We ran SCAN on ordered Sn0.5Si0.5C (space group P3m1, trigonal) and found that its theoretical largest energy gap near the Fermi level is 1.269 eV and its theoretical energy gap between occupied and unoccupied states is 1.269 eV.
Measurements on MgF2 (P42/mnm) find a band gap of 12.4 eV (reflectance). We ran HSE06@PBE on MgF2 (space group Imma) and found that its theoretical largest energy gap near the Fermi level is 8.560 eV and its theoretical energy gap between occupied and unoccupied states is 8.560 eV.
In the lab, unstrained MoTe2 (2H, P63/mmc) shows a band gap of 0.88 eV (300 K, infrared measurement at ambient conditions). When alpha-molybdenum ditelluride (-2% biaxial strain in the (0001) plane) is calculated with HSE06@PBE, the theoretical largest energy gap near the Fermi level is 1.105 eV and the theoretical energy gap between occupied and unoccupied states is 1.105 eV.
Experimentally, undoped GeO2 (rutile, P42/mnm) has a band gap of 4.68 eV. We ran PBE on Cl on the O site in rutile germania (space group P42/mnm, tetragonal) (1 out of 16) and found that its theoretical largest energy gap near the Fermi level is 0.467 eV and its theoretical energy gap between occupied and unoccupied states is 0.000 eV.
In experiments on In0.5Al0.5N (alloy, wurtzite, P63mc), the optical gap is 2.56 eV (film, sputtered on sapphire, degenerate n-type 10^20-10^21 cm-3, Burstein-Moss shifted). When ordered In0.5Al0.5N (space group I-42d, tetragonal) (biaxially strained by +1.2% in the ordered crystal's own (001) plane) is calculated with revTPSS, the theoretical largest energy gap near the Fermi level is 1.245 eV and the theoretical energy gap between occupied and unoccupied states is 1.245 eV.
When Ga3InCu4O8 (space group P2/m, monoclinic) is calculated with HSE06, the theoretical largest energy gap near the Fermi level is 2.174 eV and the theoretical energy gap between occupied and unoccupied states is 2.174 eV.
We ran PBEsol on Br on the Cl site (next to 2 Ti) in a sheet of TiZnO2Cl2 (1 out of 8) and found that its theoretical largest energy gap near the Fermi level is 2.147 eV and its theoretical energy gap between occupied and unoccupied states is 2.147 eV.
We ran LDA on O on the N site (site 3 of 4) in germanium(IV) nitride (space group P31c, trigonal) (1 out of 16) and found that its theoretical largest energy gap near the Fermi level is 1.712 eV and its theoretical energy gap between occupied and unoccupied states is 0.000 eV.